First-principles data

Task: estimate the DFT (r2SCAN) result for H2TaNbSe6 in Fm-3m (at 4 GPa).
Answer: density of states N(E) averaged over approximately E_F ± 0.2 eV 0.892 states/eV per atom

Task: estimate the DFT (PBEsol) result for MoCoGe₂ in P2₁.
Answer: smallest first-neighbour distance of cobalt 2.353 Å and maximum distance from Co to its first-shell neighbors 3.040 Å

Q: What does DFT (r2SCAN) give for SnGeSiCO₈ in Imm2?
A: The formation enthalpy is -1.67 eV atom⁻¹.

Task: estimate the PBE0 result for rhombohedral chromium tribromide.
Answer: net spin moment 0.75 μB/atom
Measurements on CrBr3 (R-3) find a saturation moment per atom of 0.7125 μB (single crystal, 2 K, magnetometry).

Task: estimate the PBE+U result for Mn₂Ho₂O₇ in Fd3̄m.
Answer: average volume per atom 11.3 Å3/atom

Q: What does DFT (PBEsol) give for AlGaNAs in P3m1 (-0.8% biaxial strain in the (0001) plane)?
A: The perpendicular strain ε_⊥ along the (0001) normal is 0.474 %.

Task: estimate the DFT (PBEsol) result for titanium monosilicide in Cmmm.
Answer: a-axis length 3.615 Å, unit cell dimension b 4.126 Å, lattice constant c 3.785 Å, density 4.468 g/cm^3, average distance from each atom to its closest neighbor 2.617 Å and smallest first-neighbour distance of silicon 2.617 Å
As measured, TiSi (Pnma) has a density of 4.21 g/cm³ (X-ray).

Task: estimate the MACE-MPA-0 (machine-learned potential) result for Sn₃Na in Pm3̄m.
Answer: Hill shear modulus 13.54 GPa, modulus of elasticity (Hill average) 36.68 GPa, elastic stiffness coefficient c11 55.95 GPa, elastic stiffness coefficient c12 35.05 GPa, elastic stiffness coefficient c44 16.10 GPa and Poisson's ratio (Hill) 0.354